Simulation summary

compound, symmetry, theory, result, lab value
MgZn2O3, P3m1, GW (G0W0 from PBE), theoretical VBM–CBM gap 2.63 eV, "MgZn2O3 (alloy, P63mc): band gap = 3.99 eV (film, optical transmission)"
Ba4SiBr4, C2/m, DFT (PBEsol), avg. 1NN shell distance (Br site) 3.344 angstrom, -